Computed values

According to PBE, Ta3WRe4 in Im-3m has an enthalpy of formation of -0.29 eV/atom.
At the r2SCAN level, In4 Ir1 Li1 Sr1 in No. 123 shows a G of 31 GPa and a Young's modulus E of 78 GPa.
According to r2SCAN, Al2 N2 O2 Si1 in No. 6 has a volumetric mass density of 3.09 g/cm^3. Experiment gives Al2 N2 O2 Si1 (β, P63/m) a density of 3.045 g/cm³ (calculated from lattice parameters).
At the r2SCAN level, Ge1 Ir1 La1 in No. 109 shows an average volume per atom of 22.7 Å³/atom.
At the r2SCAN level, CoCu2Al2 in I4/mmm shows an enthalpy of formation of -0.35 eV/atom.
According to r²SCAN+U, Cu1 F6 Mn2 in No. 60 has a bulk elastic modulus of 90 GPa.
According to HSE06, lithium metaarsenate (LiAsO$_3$) in No. 15 has a computed band-gap energy of 5.41 eV.
According to r2SCAN, In1 Ir1 Lu2 in No. 225 has a magnetization M of 0.00 μB/atom.
According to r²SCAN+rVV10, B2 Cl1 H5 in No. 4 has an enthalpy of formation of -0.23 eV/atom.
At the HSE06 level, anhydrous potassium alum (KAl(SO$_4$)$_2$) in No. 164 shows an average volume per atom of 14.1 Å³/atom. Measurements on KAl(SO4)2 (P321) find a volume of 12.72 Å³/atom (diffraction).
According to PBE, Na1 O2 Rb3 in No. 72 has an enthalpy of formation of -0.94 eV/atom.
According to r²SCAN+rVV10, MnWO4 in C2/m has a volumetric mass density of 8.01 g/cm^3, a cohesive energy of 6.10 eV/atom and a N(E$_F$) of 0.20 per eV per atom. Experiment gives MnWO4 (P2/c) a density of 7.2 g/cm³.
According to r2SCAN, Sb1 Sn1 Ti1 in No. 70 has a bulk elastic modulus of 91 GPa.
At the HSE06 level, Sr2ZrGeO6 in Fm-3m shows a computed band-gap energy of 5.93 eV.
According to r²SCAN+rVV10, europous oxide (EuO) in No. 194 has a volumetric mass density of 8.66 g/cm^3, a ΔE vs. competing phases of 197 meV atom⁻¹, a cohesive energy of 5.54 eV/atom and a N(E$_F$) of 0.35 per eV per atom. In experiments on EuO (halite, Fm-3m), the density is 8.25 g/cm³ (calculated from molar volume).
At the r2SCAN level, Mo1 P1 Ru1 in No. 189 (remark: the magnetic order is undecided) shows a magnetization M of 0.09 μB/atom.
At the r2SCAN level, Ca1 In2 Li1 Rh2 in No. 11 shows a volumetric mass density of 6.64 g/cm^3, a ΔE vs. competing phases of 92 meV atom⁻¹, a cohesive energy of 3.66 eV/atom and a N(E$_F$) of 0.39 per eV per atom.
At the r2SCAN level, Be1 Cu2 Se4 Si1 in No. 121 shows a magnetization M of 0.00 μB/atom.
At the HSEsol level, AlP in Cmc21 shows an average volume per atom of 20.8 Å³/atom.
According to r2SCAN, Ba2 F2 O2 in No. 109 has a volumetric mass density of 5.21 g/cm^3 and a cohesive energy of 4.91 eV/atom.
According to r²SCAN+U, Fe5 O8 in No. 216 has a magnetization M of 1.08 μB/atom.
At the r2SCAN level, Fe1 I1 K2 O6 in No. 146 shows a largest atomic magnetic moment of 3.91 μB, a magnetization of 0.00 T and a FM stabilisation energy against the most favourable competing order of -11.1 meV per magnetic atom.
At the r²SCAN+U level, trilithium hexafluoroferrate (Li$_3$FeF$_6$) in No. 146 shows a volumetric mass density of 3.22 g/cm^3 and a ΔE vs. competing phases of -8 meV atom⁻¹.
According to derived from G₀W₀@HSE06, BaSe2 in C2/c has a ΔE$_g$ (G₀W₀ − HSE06) of 0.81 eV.